| crystal | symmetry | case | functional | remark | calculated band gap [eV] | experiment |
|---|---|---|---|---|---|---|
| PbCu$_{2}$GeS$_{4}$ | No. 82 | (001)-plane biaxial strain: +2.4% | DFT-HSE06 | - | 1.4 | unstrained PbCu2GeS4 (P31): band gap = 1.55 eV (powder, diffuse reflectance) |
| ordered Ge$_{0.5}$Si$_{0.5}$O$_{2}$ | No. 65 | - | HSE06@PBE | - | 4.9 | - |
| hexagonal lanthanum(III) oxide | - | - | DFT-HSE06 | - | 5.3 | band gap = 6.0 eV (indirect, approximate) |
| ZnCd$_{2}$SSe$_{2}$ | No. 8 | (100)-plane biaxial strain: +2% | DFT-r2SCAN | - | 1.2 | - |
| silver copper sulfide (AgCuS) | No. 63 | -3.6% biaxial (010) strain at constant perpendicular cell length | WC | - | 0.0 | unstrained AgCuS (room-temperature orthorhombic (beta), Cmc21): band gap = 1.25 eV (powder, 300 K, diffuse reflectance) |
| stishovite-type beryllium fluoride | - | - | HSE06@PBE | - | 11.1 | - |
| TaTiSi2 | Cmmm | +1.6% biaxial strain in the (010) plane, other dimensions held | DFT-PBE | - | 0.0 | - |
| SnCdO$_{2}$ | No. 99 | - | PBE0@PBE | doubtful: the step to a band edge, which was taken from another method's bands, may not hold here | 1.9 | - |
| NbFeTe$_{3}$ | No. 11 | AFM, alternating (010) planes | DFT-PBE | - | 0.0 | - |
| BC$_{2}$N | No. 17 | -2.4% biaxial (010) strain at constant perpendicular cell length | rev-vdW-DF2 | - | 2.3 | unstrained BC2N (phase not stated): band gap = 2.1 eV (indirect, high-resolution EELS) |
| ordered Cd$_{0.5}$Zn$_{0.5}$S | No. 156 | - | GW (G0W0@PBE) | - | 2.3 | - |
| TaMoC2 | P4/mmm | - | optB88-vdW | - | 0.0 | - |
| MgZrO3 | Cm | -2.4% biaxial strain in the (001) plane | DFT-PBE | - | 2.9 | - |
| CaEu | No. 123 | - | DFT-PBEsol | not the ground state | 0.0 | - |
| InVP2Cl2 | Cm | - | DFT (LDA) | doubtful | 0.0 | - |
| Zn$_{4}$ScNaAs$_{4}$ | No. 10 | - | DFT-HSE06 | - | 0.5 | - |
| BiSbSe$_{2}$Te | No. 160 | (0001)-plane biaxial strain: +1.5% | GW (G0W0@PBE) | - | 0.5 | unstrained BiSbSe2Te (alloy, R-3m): band gap = 0.26 eV (5 K, onset of infrared transmittance) |
| Ga2Al2N3Sb | Pm | -0.75% biaxial strain in the (001) plane | DFT-PBEsol | - | 0.0 | - |
| ordered GeS$_{1.25}$Te$_{0.25}$Se$_{0.5}$ | No. 8 | - | optB88-vdW | - | 0.0 | - |
| 3C-silicon carbide | No. 216 | - | GW (G0W0@LDA) | - | 2.3 | band gap = 2.2 eV (3C, 298 K) |
| cubic BiRb$_{3}$ | No. 225 | - | DFT-r2SCAN | - | 0.5 | - |
| NaLiO | No. 129 | (001)-plane biaxial strain: -2.4% | PBE0@PBE | - | 5.9 | - |
| ordered Hf$_{0.5}$Zr$_{0.5}$NI | - | isolated sheet | HSE06@PBE | - | 1.8 | - |
| α-lithium metaaluminate | - | - | r2SCAN+D3(BJ) | - | 7.4 | - |